Calculated properties

PBEsol run on hexagonal ZrSiC2 (P6_3mc, no. 186), under biaxial strain of -3% in the (0001) plane, other dimensions fixed finished: mean electron effective mass = 0.42 electron masses
SCAN run on glaserite-type K3NaCr2O8 finished: computed smallest direct gap = 3.160 eV
LAK run on orthorhombic RuNiGe2 (Pmc2_1, no. 26), under biaxial strain of +2.4% in the (001) plane, other dimensions fixed finished: density of states within about 0.2 eV of the Fermi level = 0.210 states/eV per atom
PBEsol run on HfTiSe3Te, free-standing 2D crystal, same cell size and shape as HfZrSe3Te (remark: doubtful) finished: density of states within about 0.2 eV of the Fermi level = 0.187 states/eV per atom
PBEsol run on orthorhombic InAlPAs (Pmm2, no. 25) (remark: doubtful) finished: mean electronic relative permittivity = 10.63, long-wavelength refractive index (mean over directions) = 3.261
GFN1-xTB (tight binding) run on monoclinic SnSi5C6 (Cm, no. 8) (remark: doubtful) finished: mean electron effective mass = 0.43 electron masses
PBE run on monoclinic GeSi2N4 (Pm, no. 6), -1.5% (010) biaxial strain (remark: doubtful) finished: energy relative to the unstrained cell = 7.920 meV/atom
PBE+D3(BJ) run on hexagonal WS2 (P6_3/mmc, no. 194), +3.6% (0001) biaxial strain finished: volume = 18.5 Å³ per atom [expt.: unstrained WS2 (P63/mmc): volume = 17.68 Å³/atom (diffraction)]
r2SCAN run on tetragonal FeGa2Te4 (P-42m, no. 111), under biaxial strain of +3% in the (001) plane, other dimensions fixed (remark: not the ground state) finished: net magnetic moment = 0.57 μB per atom
PBE+D3(BJ) run on cubic ordered AgCl0.5Br0.5 (Fd-3m, no. 227) (remark: doubtful: it includes the strain energy of another functional's geometry) finished: energy relative to the R-3m order = 0.040 meV/atom
PBEsol run on rhombohedral Mn2OSe (R-3m, no. 166) finished: volume = 13.2 Å³ per atom
PBE run on orthorhombic Ba2Mn2Sb3Bi (Immm, no. 71), +1.5% (001) biaxial strain finished: lattice constant a = 4.556 Å, lattice constant b = 4.629 Å, lattice constant c = 24.14 Å, density = 6.255 g/cm³, mean distance to the nearest neighbour = 3.095 Å, shortest distance from Sb to its first shell of neighbours = 2.749 Å
MACE-MPA-0 (machine-learned potential) run on rhombohedral ordered Ge0.9Si0.1 (R3m, no. 160), +1% axial strain in the [11-20] direction finished: energy relative to the unstrained cell = 0.799 meV/atom, uniaxial stress, positive in tension = 1.106 GPa
PBE run on trigonal NbZrSiO6 (P3m1, no. 156) finished: density of states within about 0.2 eV of the Fermi level = 0.641 states/eV per atom
PBEsol run on monoclinic BeCd2HgS4 (Pm, no. 6) finished: hole mass (harmonic mean over directions) = 0.302 m_e
PBE run on Hf3S5Te, free-standing 2D crystal finished: ionization potential = 5.86 eV